According to r²SCAN, ScP3O9 (R32) has a D_calc of 2.00 g/cm3, a ΔE vs. competing phases of 9 meV per atom and a cohesive energy of the solid of 5.73 eV per atom. Experiment gives ScP3O9 (I-43d) a density of 2.48 g/cm³.

At the PBEsol+DMFT at 1200 K, paramagnetic level, Li3CrO4 (Pmn21) (double counting: following, kelvin: 1200) shows a paramagnetic DMFT band gap of 0.0 eV, a m*/m_band (DMFT) of 1.7, a Sommerfeld coefficient γ per formula unit from DMFT of 66.9 mJ/(mol K²), a largest long-time local moment (z component, paramagnetic DMFT) of 1.0 μB and a largest unscreened (instantaneous) local moment along one axis within DMFT of 1.79 μB.

At the r²SCAN level, Li7VN4 (P42/nmc) shows a D_calc of 2.37 g/cm3, a ΔE vs. competing phases of 8 meV per atom and a cohesive energy of the solid of 3.82 eV per atom. As measured, Li7VN4 (fluorite superstructure, P-43n) has a density of 2.33 g/cm³ (X-ray diffraction).

According to GW (G0W0 from r2SCAN), KBaGaTe5 (I4/mcm) (start: r²SCAN) has a calculated band gap Eg of 0.95 eV.

According to r2SCAN+U, cubic FeKO3 (Fd-3m) has a calculated band gap Eg of 0.29 eV.

At the r²SCAN level, tetragonal AuNa2PtRb (I4mm) shows a ΔEf of -0.17 eV per atom.

At the r²SCAN level, tetragonal CdEu2N2 (I4/mmm) shows an average volume per atom of 17.7 Å³ per atom.

At the r²SCAN level, orthorhombic B6Co7Gd3Ir2 (Cmmm) shows a site magnetic moment (max.) of 7.09 μB, a μ0M of 1.09 T and a modulus of the electron spin polarization P(EF) of 26 %.

According to r2SCAN+rVV10, tetragonal CoEu2O4 (I4/mmm) has a ΔEf of -2.68 eV per atom.

According to r2SCAN+U, orthorhombic CoF7Sn (Cmcm) has a site magnetic moment (max.) of 2.99 μB, a μ0M of 0.00 T and a min(E_non-FM) − EFM of -9 meV per magnetic atom.

At the r²SCAN level, hexagonal tantalum monocarbide (P63/mmc) shows an average volume per atom of 11.1 Å³ per atom. As measured, TaC (Fm-3m) has a volume of 11.04 Å³/atom (diffraction).

At the r2SCAN+rVV10 level, Cs2PdBi2 (Cmcm) shows an average volume per atom of 38.7 Å³ per atom.

According to r²SCAN, tetragonal BKPt2Zn2 (P4/mmm) (non-spin-polarized) has a calculated band gap Eg of 0.00 eV.

According to r²SCAN, monoclinic LaOSbSe2 (P2/c) has a r2SCAN high-frequency relative permittivity of 9.19.

At the r²SCAN level, full-Heusler AuBa2Sb shows an average volume per atom of 35.3 Å³ per atom.

According to r²SCAN, tetragonal Cr4O5 (I-4m2) has a ΔEf of -2.05 eV per atom.